- TaNb<sub>2</sub>Mn in Immm, #71: MACE-MPA-0 (machine-learned potential) (remark: without LO-TO splitting) maximum zone-center phonon frequency (no LO-TO splitting) 262 cm-1
- KIF<sub>2</sub> in P6<sub>3</sub>/mmc, #194, -3% (10-10) biaxial strain: PBEsol energy relative to the unstrained structure 5.255 meV atom⁻¹, avg. in-plane stress (+ = tension) -0.971 GPa
- Sr<sub>2</sub>MgI<sub>6</sub> in C2/m, #12: r²SCAN+rVV10 (remark: without LO-TO splitting) maximum zone-center phonon frequency (no LO-TO splitting) 217 cm-1
- Zr4InO2S in P-6m2: r²SCAN crystal density 7.071 g/cm^3, mean NN distance 2.470 angstrom, unit cell dimension a 3.204 angstrom, cell length c 14.36 angstrom, mean distance d<sub>avg</sub> of the 6 nearest atoms from the O site 2.345 angstrom
- chalcopyrite AgGaSe<sub>2</sub> in I-42d, #122: B3LYP theoretical minimum direct band gap 1.471 eV [measured: band gap = 1.76 eV (single crystal, 295 K, optical absorption edge)]
- Li<sub>2</sub>HfCl<sub>6</sub> in R-3, #148: optB88-vdW atomic volume 22 Å³ per atom
- ordered Rb<sub>1.25</sub>K<sub>0.75</sub>S in Pm, #6: mBEEF theoretical minimum direct band gap 2.879 eV
- Ti2CuC in P63/mmc: PBEsol bulk elastic modulus 146 GPa
- VAg in P4/nmm, #129: HISS (remark: doubtful) average electron speed at the Fermi level 4.206 10⁵ m/s
- KNaTa<sub>2</sub>O<sub>6</sub> in Fm-3m, #225: MACE-MPA-0+D3(BJ) (machine-learned potential) bulk elastic modulus 187 GPa
- Cs3PS3 in R3m: B1WC theoretical minimum direct band gap 3.527 eV
- SnPtS4 in P-3m1, +4.5% uniaxial strain along [1-100], other dimensions held: SCAN0 theoretical band gap E<sub>g</sub> 2.2 eV
- SrTiPd<sub>2</sub>Al in I-4m2, #119: HSE06 theoretical band gap E<sub>g</sub> 0.0 eV
- Sn2PtS4Se2 in C2/m, -0.5% biaxial strain in the (100) plane: GW (G0W0 from HSE06) theoretical minimum direct band gap 2.268 eV
- Sb<sub>3</sub>GaSe<sub>2</sub>S<sub>2</sub>Te<sub>2</sub> in Cm, #8: r²SCAN+D3(BJ) atomic volume 28 Å³ per atom
- ordered CdSe<sub>0.2</sub>Te<sub>0.8</sub> in R3m, #160: r²SCAN (remark: without LO-TO splitting) maximum zone-center phonon frequency (no LO-TO splitting) 183 cm-1
- Mg2LaAs2 in P-3m1: r²SCAN ρλ figure of merit for c-axis transport 364.9 10⁻¹⁶ Ω m²
- L21 CeAu2In: TASK DOS near E<sub>F</sub> (about ±0.2 eV) 0.815 states/eV per atom, average electron speed at the Fermi level 3.914 10⁵ m/s, spin polarization P close to the Fermi level 44.75 %, largest single-site spin moment (m<sub>max</sub>) 0.798 μ_B
- SrAg<sub>2</sub>O<sub>2</sub> in I4<sub>1</sub>/amd, #141: PBEsol (remark: without LO-TO splitting) maximum zone-center phonon frequency (no LO-TO splitting) 546 cm-1
- RbLuSe<sub>2</sub> in R-3m, #166, in the RbLaSe<sub>2</sub> lattice: PBEsol mean NN distance 3.081 angstrom, mean distance d<sub>avg</sub> of the 6 nearest atoms from the Lu site 2.921 angstrom
- Ga<sub>2</sub>Al<sub>3</sub>As<sub>4</sub>P in R3m, #160: PBEsol transverse wave speed c<sub>T</sub> in a polycrystalline solid 3.209 km/s, elastic-constant Debye temperature T<sub>D</sub> 377.4 K
- CuBOSe in Cc, #9, pressurized to 1.5 GPa: HSE06 theoretical minimum direct band gap 2.632 eV
- Pb<sub>3</sub>ZnS<sub>4</sub> in P4/mmm, #123, in the Pb<sub>3</sub>SnS<sub>4</sub> lattice: r²SCAN theoretical minimum direct band gap 0.761 eV
- Ba<sub>2</sub>LaTaO<sub>6</sub> in R-3, #148, -2.4% (10-10) biaxial strain: r²SCAN atomic volume 16 Å³ per atom